Q: What does HSE06 give for NaHgCdInTe4 in I-4?
A: The theoretical least direct gap is 1.13 eV.

Q: What does HSE06 give for NaReN2 in P6_3/mmc?
A: The theoretical least direct gap is 2.62 eV.

Q: What does HSEsol give for MgAuInS3 in R3m?
A: The theoretical least direct gap is 2.64 eV, the theoretical band gap with spin-orbit coupling is 2.50 eV, the density is 5.19 g/cm³ and the energy above competing phases is 29 meV/atom.

Task: estimate the r2SCANh result for Rb2HfGe3O9 in P63/m.
Answer: theoretical least direct gap 5.53 eV and density 4.98 g/cm³

Q: What does r2SCANh give for LiGaSi2As4 in I-4?
A: The theoretical least direct gap is 1.74 eV, the theoretical band gap with spin-orbit coupling is 1.51 eV, the density is 4.20 g/cm³ and the energy above competing phases is 15 meV/atom.

Task: estimate the HSE06 result for BeSiS3 in I-42d.
Answer: theoretical least direct gap 3.69 eV

Q: What does HSE06 give for ZnBeIn4S8 in F-43m?
A: The theoretical least direct gap is 2.53 eV.

Task: estimate the PBE0 result for lutetium borate (LuBO3) in R-3c.
Answer: theoretical least direct gap 6.22 eV, density 6.04 g/cm³ and energy above competing phases 96 meV/atom
Experiment gives LuBO3 (phase not stated) a density of 6.9 g/cm³.

Task: estimate the HSE06 result for BiRhO3 in R3c.
Answer: theoretical least direct gap 2.32 eV, theoretical band gap with spin-orbit coupling 1.84 eV, density 9.72 g/cm³ and energy above competing phases 44 meV/atom
Measurements on BiRhO3 (Pnma) find a band gap of 1.3 eV (powder, diffuse reflectance).

Task: estimate the HSE06 result for Ti2CoCuSn2 in P-4m2.
Answer: theoretical least direct gap 0.42 eV

Task: estimate the HSE06 result for MnScGaS4 in Pnma.
Answer: theoretical least direct gap 2.26 eV

Q: What does HSE06 give for Zn4Se3S in P-43m?
A: The theoretical least direct gap is 2.64 eV.

Task: estimate the r2SCANh result for gold(I) sulfide (Au2S) in Pn-3m.
Answer: theoretical least direct gap 2.96 eV, density 9.62 g/cm³ and energy above competing phases -59 meV/atom
Measurements on it find a density of 11 g/cm³ (cubic, 298 K).

Task: estimate the HSE06 result for Zn2GeTe4 in I-4.
Answer: theoretical least direct gap 1.18 eV

Q: What does r2SCAN+U give for CuNi3O4 in I4/mmm?
A: The theoretical least direct gap is 1.17 eV.

Q: What does HSE06 give for zinc-blende beryllium oxide?
A: The theoretical least direct gap is 9.52 eV.
Experiment gives BeO (P63mc) a band gap of 10.5 eV (300 K, average over anisotropy).

Q: What does r2SCANh give for Na2AgAuS2 in C2/m?
A: The theoretical least direct gap is 3.28 eV, the theoretical band gap with spin-orbit coupling is 2.74 eV, the density is 5.32 g/cm³ and the energy above competing phases is 43 meV/atom.

Q: What does HSE06 give for Cs2SnGeTe4 in P2_1/c?
A: The theoretical least direct gap is 1.63 eV.

Task: estimate the r2SCAN+rVV10 result for Be3TeSe2 in Cc.
Answer: theoretical least direct gap 2.80 eV

Q: What does HSE06 give for Ba3ScBiSb2 in C2/m?
A: The theoretical least direct gap is 1.48 eV.

Task: estimate the HSE06 result for mercury sulfide (HgS) in C2/c.
Answer: theoretical least direct gap 2.61 eV
As measured, HgS (hexagonal, P3121) has a band gap of 2.0 eV (300 K).

Q: What does HSE06 give for CsMn4O8 in Cm?
A: The theoretical least direct gap is 2.32 eV.

Task: estimate the HSE06 result for CsIrTaO6 in Imma.
Answer: theoretical least direct gap 1.42 eV

Q: What does HSE06 give for Bi(CO3)F in Amm2?
A: The theoretical least direct gap is 5.79 eV.

Task: estimate the HSE06 result for SrCaPbZr3O9 in Pnma.
Answer: theoretical least direct gap 4.69 eV

Q: What does r²SCAN give for CuBe2GaTe4 in I-4?
A: The theoretical least direct gap is 1.30 eV.

Task: estimate the HSE06 result for Ba2Si5N8 in Pmn2_1.
Answer: theoretical least direct gap 4.13 eV and theoretical band gap with spin-orbit coupling 4.13 eV
In the lab, it shows an optical gap of 4.0 eV (approximate, reflection spectra) and an optical gap of 4.43 eV (at an unstated temperature, by diffuse reflection, on a powder).

Q: What does HSE06 give for tritin tetroxide (Sn3O4) in P2_1/c?
A: The theoretical least direct gap is 2.76 eV.

Task: estimate the HSE06 result for cubic pyrochlore scandium pyrogermanate.
Answer: theoretical least direct gap 5.74 eV

Task: estimate the HSE06 result for Ca2AgO3 in Aem2.
Answer: theoretical least direct gap 1.04 eV and theoretical band gap with spin-orbit coupling 1.00 eV

Q: What does HSE06 give for La2SiP2O2 in Ibam?
A: The theoretical least direct gap is 2.14 eV.

Q: What does HSE06 give for Sr2LaAlGe2O9 in C2/c?
A: The theoretical least direct gap is 5.22 eV.